First-principles data

crystal & symmetry & case & functional & remark & result & experimental value \\
\hline
tetragonal Cs2NaLiTe2 & P-4m2, no. 115 & Cd_Na defect, on 1 of 4 sublattice sites & revTPSS & - & computed maximum gap around the Fermi energy 1.791 eV; computed HOMO-LUMO gap 0.000 eV & - \\
scheelite-type UGeO4 & - & neutral Ge_U defect, 24-atom host supercell & PBEsol+SOC & doubtful: the moment doesn't fit the electron count, so bands are partly filled on this k-mesh & computed maximum gap around the Fermi energy 0.814 eV; computed HOMO-LUMO gap 0.000 eV & - \\
monoclinic MnSb4Se7 & C2/m, no. 12 & neutral O_i defect, 36-atom host supercell & HSEsol & not the ground state; doubtful & computed maximum gap around the Fermi energy 0.802 eV; total spin moment per cell 13 μB & - \\
orthorhombic Cd2OS & Pnma, no. 62 & - & DD-RSH-CAM & - & computed maximum gap around the Fermi energy 1.496 eV; computed HOMO-LUMO gap 1.496 eV & - \\
hexagonal magnesium boron nitride & - & - & r2SCAN+rVV10 & - & computed maximum gap around the Fermi energy 1.785 eV; computed HOMO-LUMO gap 1.785 eV & - \\
orthorhombic Cd4STe3 & Amm2, no. 38 & Se_S defect, on 1 of 4 sublattice sites & r2SCANh & - & computed maximum gap around the Fermi energy 1.187 eV; computed HOMO-LUMO gap 1.187 eV & - \\
monoclinic Sb4O5Cl2 & P2_1/c, no. 14 & Br_Cl defect, on 1 of 8 sublattice sites & HSE06 & - & computed maximum gap around the Fermi energy 3.686 eV; computed HOMO-LUMO gap 3.686 eV & Sb4O5Cl2 (P21/c): optical gap 3.38 eV (from a Tauc plot that assumes a direct gap, at an unstated temperature, by diffuse reflectance, on a powder) \\
monoclinic lanthanum oxyorthosilicate & - & Ca_La defect (8-fold site), on 1 of 8 sublattice sites & DD-RSH-CAM & doubtful & computed maximum gap around the Fermi energy 4.442 eV & La2SiO5 (P21/c): optical gap 4.94 eV (undoped, indirect Tauc plot, diffuse reflectance) \\
cubic thallium hexachloroplatinate & Fm-3m, no. 225 & - & PBEsol & - & computed maximum gap around the Fermi energy 1.455 eV; computed HOMO-LUMO gap 1.455 eV & - \\
trigonal silver aluminium sulfide & P3m1, no. 156 & Co_Ag defect, on 1 of 9 sublattice sites & r2SCAN & - & computed maximum gap around the Fermi energy 1.029 eV; computed HOMO-LUMO gap 1.029 eV & undoped AgAlS2 (chalcopyrite, I-42d): band gap 3.13 eV \\
rhombohedral Sc3InGaN5 & R3m, no. 160 & Ge_In defect, on 1 of 4 sublattice sites & r2SCAN & - & computed maximum gap around the Fermi energy 1.015 eV; computed HOMO-LUMO gap 0.000 eV & - \\
Mg2CuGaS4 & I-42m & Ag substituting for Cu, 1 in 5 & GW (G0W0 from r2SCAN) & - & computed maximum gap around the Fermi energy 2.705 eV; computed HOMO-LUMO gap 2.705 eV & - \\
Pb3Ti2SnO9 & Pmm2 & neutral Pb-on-Ti antisite, 30-atom cell & HSEsol & - & computed maximum gap around the Fermi energy 3.066 eV; computed HOMO-LUMO gap 3.066 eV & - \\
Pb2Sn4Se5Te & P3m1 & Sb substituting for Sn (site 2 of 4), 1 in 12 & LDA & - & computed maximum gap around the Fermi energy 0.337 eV; computed HOMO-LUMO gap 0.000 eV & - \\
tetragonal Y2MnSe4 & I4_1/amd, no. 141 & - & HISS & - & computed maximum gap around the Fermi energy 2.044 eV; computed HOMO-LUMO gap 2.044 eV; largest local magnetic moment (spin contribution) 4.621 μB & - \\
Sc2C3N6 & C2/m & - & HSE06 & - & computed maximum gap around the Fermi energy 2.902 eV; computed HOMO-LUMO gap 2.902 eV & - \\
tetragonal Rb2MnHgCl6 & I4/mmm, no. 139 & - & HSE06 & not the ground state & computed maximum gap around the Fermi energy 1.547 eV; computed HOMO-LUMO gap 1.547 eV; largest local magnetic moment (spin contribution) 4.599 μB & - \\
β-cristobalite silica & I-42d, no. 122 & Br_O defect, on 1 of 16 sublattice sites & r2SCAN+D3(BJ)-ATM & - & computed maximum gap around the Fermi energy 3.329 eV; computed HOMO-LUMO gap 1.405 eV & undoped SiO2 (hexagonal, P3121): band gap 8.9 eV (direct) \\
rhombohedral CaBi2TiO6 & R3, no. 146 & - & sX-LDA & - & computed maximum gap around the Fermi energy 4.056 eV; computed HOMO-LUMO gap 4.056 eV & - \\
CaFAt & - & Sb_Ca defect in a sheet, on 1 of 8 sublattice sites & HISS & - & computed maximum gap around the Fermi energy 1.514 eV; computed HOMO-LUMO gap 1.514 eV; total spin moment per cell 1 μB; largest local magnetic moment (spin contribution) 0.570 μB & - \\
trigonal zinc oxide & P3m1, no. 156 & neutral Vac_O defect (site 2 of 5), 30-atom host supercell & HLE16 & - & computed maximum gap around the Fermi energy 2.313 eV; computed HOMO-LUMO gap 2.313 eV & undoped ZnO (wurtzite, P63mc): band gap 3.4 eV (300 K) \\
Pb2Ti4O9F2 & C2/m & neutral Pb vacancy, 34-atom cell & PBEsol & doubtful: the cell isn't fully relaxed & computed maximum gap around the Fermi energy 1.360 eV; computed HOMO-LUMO gap 1.000 eV & undoped Pb2Ti4O9F2 (C2/m): optical gap 3.0 eV (at an unstated temperature, by diffuse reflectance spectroscopy) \\
monoclinic Ga7P4Sb3 & Cm, no. 8 & neutral Sb_P defect (site 3 of 4), 42-atom host supercell & HSE06 & - & computed maximum gap around the Fermi energy 0.208 eV; computed HOMO-LUMO gap 0.208 eV & - \\
orthorhombic SrSn2Te3 & Pmc2_1, no. 26 & - & HSE06 & - & computed maximum gap around the Fermi energy 0.913 eV; computed HOMO-LUMO gap 0.913 eV & - \\
Cu3PS4 & Pmn21 & Te substituting for S (site 1 of 3), 1 in 16 & r2SCAN & - & computed maximum gap around the Fermi energy 1.076 eV; computed HOMO-LUMO gap 1.076 eV & - \\
cubic cesium cadmium chloride & Pm-3m, no. 221 & - & r2SCAN+rVV10 & - & computed maximum gap around the Fermi energy 2.506 eV; computed HOMO-LUMO gap 2.506 eV & CsCdCl3 (P63/mmc): optical gap 4.75 eV (optical absorption) \\
PoI4 & C2/c & Sb substituting for Po, 1 in 8 & r2SCAN+rVV10 & - & computed maximum gap around the Fermi energy 1.578 eV; computed HOMO-LUMO gap 0.000 eV & - \\
zincblende SiGe & - & vanadium atom occupying a Si lattice site, on 1 of 27 sublattice sites & PBEsol & doubtful: the moment doesn't fit the electron count, so bands are partly filled on this k-mesh & computed maximum gap around the Fermi energy 0.320 eV; computed HOMO-LUMO gap 0.000 eV & Si0.5Ge0.5 (alloy, amorphous): optical gap 1.43 eV (film, hydrogenated a-Si,Ge:H, about 50 at.% Ge, magnetron sputtered, Tauc plot) \\
orthorhombic Zn4Se3Te & Pmm2, no. 25 & - & GW (G0W0 from r2SCAN) & - & computed maximum gap around the Fermi energy 2.245 eV; computed HOMO-LUMO gap 2.245 eV & - \\
InAl3AsSb3 & Pm & Si substituting for Sb (next to 2 Al and 2 In), 1 in 12 & HSE06 & - & computed maximum gap around the Fermi energy 0.704 eV; computed HOMO-LUMO gap 0.000 eV & - \\
monoclinic ScAlN2 & P2/m, no. 10 & Hg_Al defect (site 1 of 3), on 1 of 8 sublattice sites & LDA & - & computed maximum gap around the Fermi energy 0.806 eV; computed HOMO-LUMO gap 0.000 eV & - \\
HgZn3S3Se & P3m1 & In substituting for Zn (site 6 of 6), 1 in 18 & HSE06 & doubtful: the k-mesh, or the interpolation on it, may be too coarse & computed maximum gap around the Fermi energy 0.702 eV & - \\